{"compound": "tetragonal Pt8Pd2ZnHg", "space_group": "I4/mmm, no. 139", "system": "on the lattice of Pt8Ni2ZnHg", "method": "GGA-PBEsol", "remark": "without LO-TO splitting", "top zone-centre optical mode [cm^-1]": 235}
{"compound": "solid hydrogen peroxide (HO)", "space_group": "P41212", "method": "r²SCAN+D3(BJ)", "remark": "without LO-TO splitting", "top zone-centre optical mode [cm^-1]": 3353}
{"compound": "cubic Ti3Ga", "space_group": "Pm-3n, no. 223", "method": "PET-OMAD-S (machine-learned potential)", "remark": "without LO-TO splitting", "top zone-centre optical mode [cm^-1]": 276}
{"compound": "monoclinic As2SSe2", "space_group": "C2/m, no. 12", "method": "rVV10", "remark": "without LO-TO splitting", "top zone-centre optical mode [cm^-1]": 292}
{"compound": "rhombohedral Ca3Al2Te6", "space_group": "R3, no. 146", "method": "r²SCAN", "remark": "without LO-TO splitting", "top zone-centre optical mode [cm^-1]": 332}
{"compound": "tetragonal K2AgOBr", "space_group": "P4/mmm, no. 123", "method": "GAM", "remark": "without LO-TO splitting", "top zone-centre optical mode [cm^-1]": 500}
{"compound": "cubic Cs2LiTlCl6", "space_group": "Fm-3m, no. 225", "system": "+1.5% biaxial strain in the (001) plane, other dimensions held", "method": "r²SCAN", "remark": "without LO-TO splitting", "top zone-centre optical mode [cm^-1]": 255}
{"compound": "hexagonal ordered In0.25Al0.75S", "space_group": "P6_3mc, no. 186", "method": "HSE06+D3(BJ)", "remark": "without LO-TO splitting", "top zone-centre optical mode [cm^-1]": 505}
{"compound": "CuAl2-type CuIn2", "method": "PET-OMat-S (machine-learned potential)", "remark": "without LO-TO splitting", "top zone-centre optical mode [cm^-1]": 160}
{"compound": "trigonal ZnO", "space_group": "P3m1, no. 156", "system": "+1.2% biaxial strain in the (0001) plane", "method": "r²SCAN", "remark": "without LO-TO splitting", "top zone-centre optical mode [cm^-1]": 549, "experiment": "unstrained ZnO (P63mc): highest zone-centre phonon = 551.7 cm⁻¹ (single crystal, 10 K, inelastic neutron scattering)"}
{"compound": "Li2InAlSeS3", "space_group": "P1", "system": "-1.6% biaxial strain in the (001) plane", "method": "PET-MAD-S 1.6 (machine-learned potential)", "remark": "without LO-TO splitting", "top zone-centre optical mode [cm^-1]": 430}
{"compound": "hexagonal Ba2Al3Ge", "space_group": "P-6m2, no. 187", "method": "SevenNet-0 (machine-learned potential)", "remark": "without LO-TO splitting", "top zone-centre optical mode [cm^-1]": 326}
{"compound": "cubic NiPtAl2", "space_group": "Fm-3m, no. 225", "method": "HSE12s", "remark": "without LO-TO splitting", "top zone-centre optical mode [cm^-1]": 320}
{"compound": "stannite-type Cu2HgSiTe4", "method": "DFT-LDA", "remark": "without LO-TO splitting", "top zone-centre optical mode [cm^-1]": 353}
{"compound": "orthorhombic SiSSe", "space_group": "Ima2, no. 46", "system": "+2% biaxial strain in the (010) plane", "method": "rVV10", "remark": "doubtful: it relaxed to a cell whose proportions differ from the given one's by over 8%; without LO-TO splitting", "top zone-centre optical mode [cm^-1]": 537}
{"compound": "monoclinic Ta2Li", "space_group": "P2_1/m, no. 11", "system": "at 15 GPa", "method": "HSE", "remark": "without LO-TO splitting", "top zone-centre optical mode [cm^-1]": 529}
{"compound": "tetragonal Cu2Ag", "space_group": "P4/nmm, no. 129", "method": "PET-OMat-S (machine-learned potential)", "remark": "without LO-TO splitting", "top zone-centre optical mode [cm^-1]": 220}
{"compound": "rhombohedral Ta2V2W3", "space_group": "R-3m, no. 166", "method": "GGA-PBEsol", "remark": "without LO-TO splitting", "top zone-centre optical mode [cm^-1]": 273}
{"compound": "trigonal ordered GaTe0.25S0.75", "space_group": "P3m1, no. 156", "system": "-2.25% biaxial strain in the (0001) plane, other dimensions held", "method": "vdW-DF2", "remark": "without LO-TO splitting", "top zone-centre optical mode [cm^-1]": 313}
{"compound": "rhombohedral CS14", "space_group": "R-3m, no. 166", "system": "at 6 GPa", "method": "r²SCAN+D3(BJ)", "remark": "without LO-TO splitting", "top zone-centre optical mode [cm^-1]": 1555}
{"compound": "rock-salt CaO", "space_group": "Fm-3m", "system": "-1% biaxial strain in the (110) plane", "method": "rigid-ion Morse (force field)", "remark": "without LO-TO splitting", "top zone-centre optical mode [cm^-1]": 424, "experiment": "unstrained CaO (Fm-3m): highest zone-centre phonon = 311 cm⁻¹"}
{"compound": "monoclinic CaSF", "space_group": "C2/m, no. 12", "method": "r²SCAN", "remark": "without LO-TO splitting", "top zone-centre optical mode [cm^-1]": 519}
{"compound": "rhombohedral Bi2S2Se", "space_group": "R-3m, no. 166", "system": "-0.8% uniaxial strain along [1-100]", "method": "r²SCAN+D3(BJ)", "remark": "without LO-TO splitting", "top zone-centre optical mode [cm^-1]": 262}
{"compound": "SrIr2As2", "space_group": "I4/mmm", "method": "HSE", "remark": "without LO-TO splitting", "top zone-centre optical mode [cm^-1]": 273}